| Crystal | Symmetry | System | experimental value | Theory | Remark | Result |
|---|---|---|---|---|---|---|
| In2AlAsSb2 | F222 | +1.5% biaxial strain in the (001) plane | - | PET-OMat-S (machine-learned potential) | - | E_strain 2.954 meV/atom; ⟨σ_∥⟩ (tension positive) 1.254 GPa |
| filled skutterudite Fe4LaP12 | - | +1% biaxial strain parallel to (001) | - | vdW-DF2 | doubtful | DOS near E_F (about ±0.4 eV) 0.300 states/eV per atom |
| Mo2Sn2SSe7 | P3m1 | - | - | rev-vdW-DF2 | - | DOS near E_F (about ±0.4 eV) 0.475 states/eV per atom |
| MnLiAs | P4/nmm | - | - | PBEsol | doubtful | DOS near E_F (about ±0.2 eV) 0.365 states/eV per atom |
| B2 AlCo | - | - | bulk modulus 162 GPa | EAM (force field) | - | bulk modulus 131 GPa |
| CaGa2P2 | P63/mmc | at 3 GPa | - | r²SCAN | - | lowest optical phonon frequency at Γ (imaginary shown as negative) 61.81 cm⁻¹ |
| B2NP | R3m | +1.5% equibiaxial strain in (0001), other strain components zero | - | GFN1-xTB (tight binding) | without LO-TO splitting | highest Γ-point phonon frequency 934 cm⁻¹ |
| In2AgLi | F-43m | - | - | PBEsol | - | theoretical density 7.248 g/cm3; mean nearest-neighbour distance 2.948 Å; unit-cell parameter a 6.809 Å; mean Ag-site bond distance (CN = 8) 2.948 Å |
| VNiSi | F-43m | - | - | PBEsol | - | mean atomic volume 13.3 Å³/atom |
| WTaTe4 | - | 2D sheet, under an in-plane biaxial strain of -1% | - | revPBE | - | vacuum work function 4.58 eV |
| Co3NiSiPb | P3m1 | -1.5% uniaxial deformation along [0001] | - | r²SCAN+rVV10 | - | total magnetic moment per atom 0.61 μ_B/atom |
| WHfAg2O6 | C2 | - | - | PBE | - | mean atomic volume 16.7 Å³/atom |